DFT results

compound; space group; system; experimental value; functional; volume per atom [Å3/atom]
Sn4Cd2Se3Te3; P2/m, #10; external pressure of 2 GPa; -; DFT (PBEsol); 26.4
hexagonal perovskite BaNiO3; -; -2% isotropic strain within the (0001) plane; unstrained BaNiO3 (P63/mmc): volume 13.20 Å³/atom (diffraction); DFT (PBEsol); 12.5
NaCu2AsSe4; P-42m, #111; -; -; DFT (PBEsol); 23.2
NbMo3Se3Te5; P3m1, #156; -; -; rev-vdW-DF2; 23.7